Calculated properties

Ge₂SiN₄ [Pm], +3% biaxial strain in the (001) plane | PBEsol | volume: 12.1 Å³/atom
ZrTiTa₂Si₂ [Amm2], at 3 GPa | PET-MAD-S 1.6 (machine-learned potential) | volume: 16.5 Å³/atom
Cd₄SiS₆ [Cc] | PBE | volume: 24.3 Å³/atom; vs measured: volume 22.78 Å³/atom (diffraction)
La₃Sc [Imm2] | PBEsol | volume: 31.6 Å³/atom
Ti₃Pt₃GeSi₂ [P6̄] | PBE | volume: 15.3 Å³/atom
CuAlSiSe₄ [I4̄], -3% biaxial strain in the (001) plane | PET-OMat-S (machine-learned potential) | volume: 22.5 Å³/atom
Sr₂ZrHfO₆ [Amm2] | MACE-MPA-0 (machine-learned potential) | volume: 14.6 Å³/atom
Ge₄Si₃C [Pm] | GFN1-xTB (tight binding) (remark: doubtful: it relaxed to a cell whose proportions differ from the given one's by over 8%) | volume: 20.5 Å³/atom